DFT results

GLLB-SC predicts that InAl3P2As2 (space group Pmm2) (+0.8% uniaxial strain along [100]) has a harmonic mean of the directional hole effective masses of 0.307 mₑ.

PBE0@PBE predicts that Ga4TeSe3 (space group P3m1) (-3% biaxial strain in the (0001) plane, other dimensions held) has a calculated band gap Eg of 1.73 eV.

PBE predicts that MgCdSe2 (space group R3m, no. 160) (remark: without LO-TO splitting) has a highest phonon wavenumber at q = 0 (without LO–TO splitting) of 297 cm^-1.

PBEsol gives Na2SnMoO6 (space group R-3) an atomic volume of 11.7 Å^3/atom.

PBE+D3(BJ) predicts that WMo3S4Se4 (space group P3m1, no. 156) (+3% strain along [11-20], no Poisson relaxation) has a ΔE vs. the undeformed cell of 10.04 meV/atom and a uniaxial stress (tension positive) of 5.702 GPa.

rVV10 gives Mo2S3Te (space group P3m1, no. 156) (+0.5% uniaxial strain parallel to [11-20]) a cell parameter a of 3.307 Å, a unit cell dimension c of 12.85 Å, a ρ_calc of 5.654 g/cm^3, a mean nearest-neighbor separation of 2.496 Å, a shortest Mo nearest-neighbour distance of 2.436 Å and a maximum first-shell bond length around molybdenum of 2.743 Å.

PBE predicts that a sheet of SnMoS4 has a calculated band gap Eg of 0.00 eV.

PBE predicts that Sr2BiTaO6 (space group Amm2, no. 38) (under +4.5% shear between [001] and [100]) has a calculated band gap Eg of 1.31 eV.

rVV10 gives SnWS2Se2 (space group P3m1) an elastic stiffness constant C33 of 43.85 GPa, an elastic stiffness constant C44 of 11.03 GPa and a VRH Poisson's ratio of 0.266.

TPSS gives orthorhombic SrRuO3 (+1.2% equibiaxial strain in (100)) a N(E) within ~0.4 eV of EF of 0.854 states/eV per atom.

PBE gives Sc4InN5 (space group R-3m, no. 166) (+1.5% biaxial strain in (10-10), no Poisson relaxation) (remark: doubtful: the result may have an error that comes from the set-up or the analysis) a me* of 0.38 mₑ.

CHGNet 0.3.0+D3(BJ) (machine-learned potential) gives rhombohedral BaTiO3 (+0.8% equibiaxial strain in (10-10)) (remark: without LO-TO splitting) a highest phonon wavenumber at q = 0 (without LO–TO splitting) of 503 cm^-1. Measurements on unstrained BaTiO3 (R3m) find a highest zone-centre phonon of 522 cm⁻¹ (single crystal, Raman scattering).

TPSS gives BiTe (space group Fm-3m, no. 225) (+1.5% equibiaxial strain in (110)) a N(E) within ~0.2 eV of EF of 0.841 states/eV per atom.

PBE gives Na3ClI2 (space group P-3m1, no. 164) (+3% equibiaxial strain in (0001)) (remark: without LO-TO splitting) a highest phonon wavenumber at q = 0 (without LO–TO splitting) of 170 cm^-1.

GW (G₀W₀@PBE) gives MgZnO2 (space group Pmn21) a calculated band gap Eg of 3.60 eV. Measurements on Mg0.5Zn0.5O (alloy) find a band gap of 4.5 eV (film, metastable solid solution).

PET-MAD-S 1.6 (machine-learned potential) gives Nb2Si3C4Ge (space group R3m, no. 160) (remark: doubtful: it includes the strain energy of another functional's geometry) a formation enthalpy of -0.03 eV atom⁻¹.

PBEsol gives hexagonal WO3 (space group P6/mmm, no. 191) an atomic volume of 15.1 Å^3/atom. Experimentally, it has a volume of 14.99 Å³/atom (diffraction).

GFN1-xTB (tight binding) gives NbPtSe4 (space group P2/m, no. 10) an atomic volume of 18.2 Å^3/atom.

PBEsol gives a sheet of NbWTe4 a N(E) within ~0.2 eV of EF of 0.677 states/eV per atom.

PET-OMAD-S (machine-learned potential) predicts that MgCdW2O6 (space group Pmn2_1, no. 31) has a Voigt–Reuss–Hill shear modulus of 84.84 GPa, an aggregate Young's modulus Y (VRH) of 223.7 GPa, a VRH Poisson's ratio of 0.318, a vL (polycrystal) of 5.866 km s⁻¹, a transverse wave speed cT in a polycrystalline solid of 3.029 km s⁻¹ and an elastic-constant Debye temperature TD of 457.0 K.

r²SCAN+D3(BJ) gives Al2AsSb (space group P3m1, no. 156) (-3% equibiaxial strain in (0001)) a calculated band gap Eg of 0.80 eV.

PBE+D3(BJ) gives 1T-PtTe2 a wavenumber of the lowest-lying optical phonon at the Brillouin zone centre (negative if imaginary) of 103.3 cm^-1.

MACE-MPA-0 (machine-learned potential) gives M'-YTaO4 (space group P2/c, no. 13) (+3% equibiaxial strain in (100)) an atomic volume of 13.3 Å^3/atom. When unstrained YTaO4 (P2/c) is measured, the volume is 12.22 Å³/atom (diffraction).

MACE-MPA-0 (machine-learned potential) gives AuAgCd2 (space group Fm-3m, no. 225) (fixed AuAgZn2 cell) a K0 of 223 GPa.

PBEsol gives TiGaO3 (space group R3c) (on the lattice of TiInO3) a magnetic moment of 0.17 μB per atom.

PBE gives ScNbO4 (space group P-4m2, no. 115) a formation enthalpy of -2.95 eV atom⁻¹.

LAK gives CdZnSSe (space group P3m1) (+1.2% uniaxial strain along [0001]) a me* of 0.17 mₑ.

PBE predicts that SnPbHf2O6 (space group Amm2, no. 38) (remark: doubtful: it includes the strain energy of another functional's geometry) has a formation enthalpy of -2.47 eV atom⁻¹.

PBEsol gives TaNb3Bi4 (space group Pmm2, no. 25) a N(E) within ~0.2 eV of EF of 0.282 states/eV per atom.

rev-vdW-DF2 gives HfTiS4 (space group P-3m1, no. 164) (+2% biaxial strain in (0001), no Poisson relaxation) (remark: without LO-TO splitting) a highest phonon wavenumber at q = 0 (without LO–TO splitting) of 331 cm^-1.

rev-vdW-DF2 predicts that SnReS4 (space group P3m1) has a N(E) within ~0.2 eV of EF of 0.435 states/eV per atom, a spin polarization around the Fermi energy of 71.72 % and a maximum site-projected spin moment of 0.769 μB.

PBE gives ferberite (FeWO4) (space group P2/c) (-0.8% uniaxial strain along [001]) a cell parameter a of 4.735 Å, a unit-cell parameter b of 5.757 Å, a unit cell dimension c of 4.950 Å, a ρ_calc of 7.474 g/cm^3, a mean nearest-neighbor separation of 1.906 Å and a shortest O nearest-neighbour distance of 1.827 Å. Measurements on FeWO4 (P2/c) find a = 4.742, b = 5.716, c = 4.971 Å (single crystal, 300 K, single-crystal XRD, on the paper's own axes). Measurements on unstrained FeWO4 (P2/c) find a density of 7.5 g/cm³.